Calculated properties

Task: estimate the MACE-MPA-0 (machine-learned potential) result for CaF2 (Fm-3m) (-1.5% biaxial strain in the (110) plane).
Answer: volume 13.9 Å³ per atom
Experimentally, unstrained CaF2 (Fm-3m) has a volume of 13.59 Å³/atom (diffraction).

Q: What does HSE06 give for BeZn3Se2Te2 (#25)?
A: The computed direct band gap is 2.413 eV.

Q: What does PBEsol give for Hg2SeTe (C2)?
A: The volume is 31.7 Å³ per atom.

Q: What does PBEsol give for SrZrO3 (strontium zirconium oxide) (#161) (fixed SrTiO3 cell)?
A: The mean NN distance is 2.051 Å and the mean bond length between the Zr site and its 6 nearest neighbours is 1.997 Å.

Q: What does HSE06 give for Mg4Sn3GeAs8 (#1)?
A: The length of lattice vector a is 6.920 Å, the b lattice parameter is 7.278 Å, the unit cell dimension c is 8.530 Å, the density is 4.350 g/cm3, the mean NN distance is 2.549 Å and the distance from germanium to the closest atom in its first coordination shell is 2.434 Å.

Q: What does r2SCAN+rVV10 give for C12H12Br4CuN2 (#2) ((100) plane strained biaxially by +1.6%, remaining dimensions unchanged) (remark: doubtful: a missing or small moment may come from starting with too little spin, or none)?
A: The computed bandgap is 0.00 eV.

Q: What does r2SCAN+D3(BJ) give for WO2 (tungsten(IV) oxide) (#15)?
A: The density is 10.75 g/cm3, the mean NN distance is 1.992 Å, the length of lattice vector a is 5.622 Å, the b lattice parameter is 5.685 Å, the unit cell dimension c is 4.712 Å and the interaxial angle β in the conventional cell is 117.7 deg.
As measured, WO2 (δ, P21/c) has a density of 10.82 g/cm³ (theoretical (X-ray) density).

Task: estimate the rev-vdW-DF2 result for hexachlorobenzene (perchlorobenzene) (remark: doubtful).
Answer: direction-averaged hole mass m_h (harmonic mean) 1.911 m_e

Q: What does r2SCAN give for La6InGa2 (#189)?
A: The N(E) within ~0.2 eV of E_F is 0.802 states/eV per atom.

Task: estimate the r2SCAN result for HfZrCu2Ga2 (#164).
Answer: N(E) within ~0.4 eV of E_F 0.592 states/eV per atom

Task: estimate the r2SCAN result for Co3Pt7 (#12).
Answer: N(E) within ~0.2 eV of E_F 0.815 states/eV per atom, spin polarization near the Fermi level -36.11 % and largest local spin magnetic moment μ_spin 2.281 μ_B

Q: What does EAM (force field) give for Mg5ZrTa3 (C2) (remark: doubtful: it relaxed to a cell whose proportions differ from the given one's by over 8%)?
A: The volume is 20.9 Å³ per atom.

Q: What does r2SCAN give for CuGaTe2 (copper gallium ditelluride) (#6) (under biaxial strain of +1.6% in the (001) plane) (remark: doubtful: the gap is so narrow that the bands may be crossed or inverted)?
A: The computed bandgap is 0.09 eV.
When unstrained CuGaTe2 (phase not stated) is measured, the band gap is 1.23 eV (298 K, direct).

Q: What does vdW-DF2 give for CaMgCo2Si2 (#164)?
A: The total magnetic moment per atom is 0.11 μB/atom.

Task: estimate the optB88-vdW result for PbMn2F6 (P-31m) (spins alternating (0001) planes).
Answer: computed bandgap 2.10 eV

Task: estimate the r2SCAN result for CsIBr6 (C2/m).
Answer: shortest distance between cesium and a neighbouring atom 3.646 Å

Task: estimate the PBE0@PBE result for MgZn2InGaO6 (#6).
Answer: computed direct band gap 3.463 eV

Q: What does PBEsol give for ZnBi2PbO6 (#146)?
A: The electron effective mass m* is 5.64 m_e.

Task: estimate the r2SCAN+rVV10 result for RuFeP4 (#10).
Answer: volume 13.5 Å³ per atom

Task: estimate the r2SCAN+D3(BJ) result for C3H3BrN2O3 (#11) (at 6 GPa).
Answer: volume 9.3 Å³ per atom

Q: What does PBEsol+DMFT give for NbB12 (Fm-3m)?
A: The largest lasting magnetic moment of any d shell in the paramagnetic regime is 0.096 μ_B, the max. instantaneous d moment is 1.652 μ_B and the m*/m_band is 1.060.

Task: estimate the PET-OMat-S (machine-learned potential) result for Nb5Ir7 (#25) (under biaxial strain of +2.4% in the (001) plane).
Answer: energy relative to the unstrained structure 23.33 meV per atom and average in-plane stress (tensile positive) 9.104 GPa

Task: estimate the HSE06 result for Y3AgCd2 (#164).
Answer: N(E) within ~0.2 eV of E_F 0.615 states/eV per atom

Q: What does PBEsol give for MgTi3Ru4 (#166) (under biaxial strain of -1% in the (0001) plane)?
A: The N(E) within ~0.2 eV of E_F is 0.674 states/eV per atom, the energy relative to the unstrained structure is 2.873 meV per atom and the average in-plane stress (tensile positive) is -3.234 GPa.